Calculations on FeBi2 (No. 140) with DFT-r2SCAN yield a bulk modulus of 67 GPa.
Calculations on an AuIn17Sb6S36(101) slab (No. 6) with DFT-r2SCAN yield a surface energy of 0.16 J/m2.
Calculations on NiAuGa (No. 99) with r2SCAN+rVV10 yield a volume of 13.8 Å³/atom.
With the study of a defect (r2SCAN, against HSE06's band edges), we obtain for an interstitial H atom in Y3TaO7 (No. 20) a defect's formation energy in mid-gap, under the growth that favours it of 0.69 eV.
Calculations on interstitial H in V2SiO4 (Fd-3m) with DFT-r2SCAN yield a binding energy of one added H atom of -1.92 eV, a volume that one added H atom takes up of 4.2 Å³ and a change of the cell's net moment with one H atom added of 1 μB.
With RPBE, we obtain for a Co3Si(001) slab (No. 47) (slab: large) an adsorption energy of N by RPBE of -0.56 eV, an adsorption energy of O by RPBE of 0.05 eV and an adsorption energy of N less that of O by RPBE of -0.61 eV.
With DFT-r2SCAN, we obtain for Ti8N7 (P-1) a bulk modulus of 262 GPa.
With DFT-r2SCAN, we obtain for BaNi8Al10 (No. 123) a volume of 14.9 Å³/atom.
Calculations on CsIrO3 (No. 194) with DFT-r2SCAN yield a mean surface energy of the equilibrium shape of 0.28 J/m², a share of the equilibrium shape on its main form of face of 83 %, a flatness of the equilibrium shape of 1, an elongation of the equilibrium shape of 4.03 and a formation energy of a 5 nm particle of -1.137 eV per atom.
With DFT-r2SCAN, we obtain for Hf4Ta5Si6N18 (No. 12) a formation energy of -1.32 eV/atom.
Calculations on NaBi3Ge5O14(SO4) (No. 1) with r2SCANh yield a net magnetic moment of 0.00 μB/atom.
Calculations on ZrPt3 (No. 194) with DFT-r2SCAN yield a formation energy of -1.11 eV/atom.
With a search for surface states (r2SCAN), we obtain for C (No. 227) (remark: may differ on a face or cut of like energy) a calculated semilocal surface band gap of 1.95 eV.
With DFT-HSE06, we obtain for LiCu3ZnSi2S7 (No. 9) a net magnetic moment of 0.00 μB/atom.
Calculations on HfTaPd6 (No. 194) with DFT-r2SCAN yield a bulk modulus of 211 GPa.
With DFT-r2SCAN, we obtain for Cs3Y15Sn4Se14 (No. 2) a density of 5.40 g/cm³, an energy above competing phases of 6 meV/atom, a cohesive energy of 4.91 eV/atom and a states at Fermi level of 0.22 per eV per atom.
With DFT-r2SCAN, we obtain for orthorhombic GeSe a bulk modulus of 23 GPa. When GeSe (Pnma) is measured, the bulk modulus is 37.9 GPa.
Calculations on Bi2O(SeO3)2 (No. 2) with HSE06+D3 yield a net magnetic moment of 0.00 μB/atom.
Calculations on HoErOs4 (P63mc) with r2SCAN+rVV10 yield a formation energy of -0.39 eV/atom.
With r2SCAN+rVV10, we obtain for Sb4TeSe5 (No. 12) a shear modulus of 22 GPa and a Young's modulus of 54 GPa.
With r2SCAN+U, we obtain for Zn4Fe2O7 (P21/m) a net magnetic moment of 0.00 μB/atom.
Calculations on ScSF (No. 131) with DFT-r2SCAN yield a bulk modulus of 97 GPa.
With DFT-r2SCAN, we obtain for MgRh3Ga2 (P-3m1) a volume of 13.7 Å³/atom.
Calculations on MgZrS2 (No. 194) with DFT-r2SCAN yield a calculated gap's slope with the logarithm of the volume of 0.03 eV, a gap's slope with pressure of -0.3 meV per GPa and a calculated least direct gap's slope with the logarithm of the volume of -1.47 eV.